First-principles data

We ran LDA on DyNiSb (space group F-43m) and found that its D(E) averaged from about 0.2 eV below to about 0.2 eV above E_F is 3.547 states/eV per atom, its average Fermi velocity is 0.318 10⁵ m/s, its spin polarisation near the Fermi level is -96.98 % and its maximum local spin moment is 4.719 μ_B. We ran LDA on W3MoB8 (space group P3m1) and found that its D(E) averaged from about 0.4 eV below to about 0.4 eV above E_F is 0.281 states/eV per atom. When CsPbBrI₂ perovskite (space group P4/mmm) is calculated with PBE, the theoretical band-gap energy is 1.43 eV. When hexagonal ordered NaMg₀.₅Cd₀.₅ (space group P6₃/mmc) (+1.5% [11̄00] uniaxial strain) is calculated with LDA, the average strain perpendicular to the loading direction is -0.509 %. We ran PBEsol on rhombohedral LiHNb₂O₆ (space group R3) (at 1.5 GPa) and found that its volume per atom is 9.5 Å3/atom. When orthorhombic perovskite barium titanate ((010) biaxial strain, ε = +1.5%) is calculated with PBEsol (remark: without LO-TO splitting), the highest Γ-point phonon frequency is 528 cm-1. Experiment gives unstrained BaTiO3 (Amm2) a highest zone-centre phonon of 532 cm⁻¹ (Raman scattering). We ran vdW-DF-cx on monoclinic LiAlBiNbO₆ (space group Pm) and found that its E_form is -2.53 eV/atom. We ran PBEsol on monoclinic ordered Pt₂Ge₀.₂₅Si₀.₇₅ (space group P2/m) ((001) biaxial strain, ε = +0.5%) and found that its first-shell Si bond distance (max.) is 2.490 Å and its out-of-plane strain ε_⊥ for the (001) orientation is -0.489 %. When hexagonal gallium(II) sulfide (space group P6̄m2) is calculated with revPBE+D3, the theoretical E_g (direct) is 1.474 eV. Experiment gives GaS (P63/mmc) a smallest direct gap of 2.8 eV (298 K, approximate one-photon absorption edge). When rhombohedral Mn₂Se₃ (space group R3̄) is calculated with PBEsol, the theoretical band-gap energy is 0.00 eV. We ran r2SCAN on triclinic ordered Ga₄Sn₀.₅Ge₀.₅O₈ (space group P1̄) ((010) biaxial strain, ε = -1%) and found that its theoretical band-gap energy is 2.93 eV. When orthorhombic RhCuAl₄ (space group Cmmm) (at 5 GPa) is calculated with vdW-DF-C09, the volume per atom is 16.0 Å3/atom. We ran PBEsol on orthorhombic ordered W₀.₇₅Mo₀.₂₅C (space group Imm2) (-0.75% [100] uniaxial strain) and found that its theoretical band-gap energy is 0.00 eV. When monoclinic Pb₆SSe₂Te₃ (space group C2/m) ((001) biaxial strain, ε_∥ = +3.6%, ε_⊥ = 0) is calculated with LDA, the conduction-band effective mass is 0.12 m0. When monoclinic ordered Ge₀.₅Si₂.₅N₄ (space group Pm) ((001) biaxial strain, ε = -1.2%) is calculated with GFN1-xTB (tight binding), the conduction-band effective mass is 0.84 m0. When hexagonal lanthanum oxide ((101̄0) biaxial strain, ε = -0.75%) is calculated with r2SCAN+D4, the volume per atom is 16.1 Å3/atom. Experiment gives unstrained La2O3 (Ia-3) a volume of 18.62 Å³/atom (diffraction). When MoPt2-type VPt₂ (space group Immm) ((100) biaxial strain, ε = +2.4%) is calculated with MEAM (force field), the strain energy is 19.89 meV atom⁻¹ and the mean biaxial stress (tension positive) is 8.420 GPa. We ran GW (G₀W₀@PBE) on B1 cesium chloride (+1% uniaxial deformation along [111], cell otherwise fixed) and found that its theoretical E_g (direct) is 7.629 eV. Measurements on unstrained CsCl (Pm-3m) find a band gap of 8.3 eV. We ran PET-OMAD-S (machine-learned potential) on Si6Ge5Sn (space group Cm) (+3% shear strain between [010] and [100]) and found that its strain energy is 1.976 meV atom⁻¹ and its shear stress is 0.926 GPa. When cubic CoHf₂ (space group Fm3̄m) is calculated with SCAN, the E_form is -0.11 eV/atom. We ran r2SCAN on orthorhombic CoCuBC (space group Amm2) (remark: doubtful: it includes the strain energy of another functional's geometry) and found that its E_form is 0.41 eV/atom. When orthorhombic ordered Ba₀.₇₅Ca₀.₂₅Si₂ (space group Cmmm) is calculated with SevenNet-l3i5 (machine-learned potential), the volume per atom is 24.6 Å3/atom. We ran B3LYP on rhombohedral cobalt carbonate (space group R3̄c) and found that its theoretical band-gap energy is 4.38 eV. When rhombohedral ordered Si₂.₅Ge₀.₅C₂ (space group R3m) (at 5 GPa) is calculated with PBEsol, the volume per atom is 11.9 Å3/atom.